First-principles data

crystal; symmetry; system; method; result; experimental value
monoclinic yttrium oxide; C2/m, no. 12; -; PBE0@PBE; calculated E_gap 6.57 eV; Y2O3 (Ia-3): band gap = 5.5 eV
B2 NiAl; Pm-3m; -; DFT (PBE); "C44 117.7 GPa; Poisson's ratio (Voigt–Reuss–Hill average) 0.308; isotropic aggregate VP 6.522 km/s; transverse acoustic velocity vT in polycrystalline form 3.436 km/s; elastic-constant Debye temperature TD 498.0 K"; C44 = 112 GPa (B2, single crystal, 298 K), Poisson's ratio = 0.31 (CsCl type (B2))
CoMo2; Fm-3m, no. 225; at 3 GPa; PET-OMAD-S (machine-learned potential); average volume per atom 15.0 Å³ per atom; -
CuPtSn2; Pnnm, no. 58; -; DFT (PBE); average DOS within approximately ±0.2 eV of the Fermi level 0.392 states/eV per atom; -
melilite-type Ba2CoO7Si2; -; spins ferromagnetic; DFT (PBEsol); average volume per atom 15.2 Å³ per atom; Ba2CoO7Si2 (P-421m): volume = 14.85 Å³/atom (293 K, diffraction)
SnHfO4; P-421m; -; DFT (r2SCAN); "harmonic average of the effective mass of holes over crystal directions 1.705 m₀; VRH shear modulus G 103.5 GPa; isotropic Young's modulus in the Voigt–Reuss–Hill (VRH) scheme 268.6 GPa; C11 276.0 GPa; C12 190.5 GPa"; -
SSeV; P-6m2, no. 187; +1% biaxial strain in the (0001) plane; DFT-LDA; "average DOS within approximately ±0.2 eV of the Fermi level 0.727 states/eV per atom; spin polarisation in the vicinity of the Fermi level -19.84 %; maximum local spin moment 0.718 μB"; -
CaHfPd4P4; C2/m; -2% uniaxial strain along [010]; MACE-MPA-0 (machine-learned potential); "energy relative to the unstrained structure 2.199 meV/atom; uniaxial stress (+ tensile, − compressive) -2.114 GPa"; -
AlIn3N4; C2/m, no. 12; -1% uniaxial strain along [001]; DFT (PBEsol); "energy relative to the unstrained structure 0.861 meV/atom; uniaxial stress (+ tensile, − compressive) -2.303 GPa"; -
S8Se2Sn4Ti; P3m1, no. 156; -; rev-vdW-DF2; average volume per atom 22.9 Å³ per atom; -
B11 ZrAg; P4/nmm; -; LAK; calculated E_gap 0.00 eV; -
GeO8SiSn2; I-4, no. 82; -; mBJ; calculated direct gap Eg,dir 2.987 eV; -